## Fe3Ni2 (C2/m)
PBE results
a-axis length: 8.314 Å
unit-cell edge length b: 2.505 Å
lattice parameter c: 6.216 Å
calculated density: 8.265 g/cc
mean nearest-neighbour (NN) spacing: 2.484 Å
conventional-cell β: 117.8 °

## ThIr2 (Fd-3m)
r2SCAN results
a-axis length: 7.674 Å
expt.: a = 7.664 Å (C15)

## Si2GeSn (R3m)
r2SCAN results
a-axis length: 4.085 Å
lattice parameter c: 20.09 Å

## In3GaS4 (P3m1), Sn substituting for In (site 3 of 3), 1 in 12
PBE+D3(BJ) results
a-axis length: 3.810 Å
lattice parameter c: 16.07 Å
average distance from the dopant site to its 4 nearest neighbors: 2.669 Å
relative change in volume per atom: 0.792 %

## hexagonal WSi2 (P6222), Sb substituting for Si (Sb_Si), 5.56% Sb substitution
PBE results
a-axis length: 4.658 Å
lattice parameter c: 6.720 Å
average distance from the dopant site to its 10 nearest neighbors: 2.742 Å
relative change in volume per atom: 3.126 %

## InAlP2 (P-4m2), Mg substituting for Al, 1 in 8
PBE results
a-axis length: 4.062 Å
lattice parameter c: 5.746 Å
average distance from the dopant site to its 4 nearest neighbors: 2.532 Å
relative change in volume per atom: 1.102 %

## tellurantimony (Sb2Te3), with +2% equibiaxial strain applied parallel to (0001)
PBE+D3(BJ) results
a-axis length: 4.360 Å
lattice parameter c: 29.18 Å
expt.: unstrained Sb2Te3 (R-3m): a = 4.271, c = 30.459 Å (single crystal, single-crystal XRD)

## ZnSiH6 (Imma)
PBE results
a-axis length: 6.360 Å
unit-cell edge length b: 6.420 Å
lattice parameter c: 9.340 Å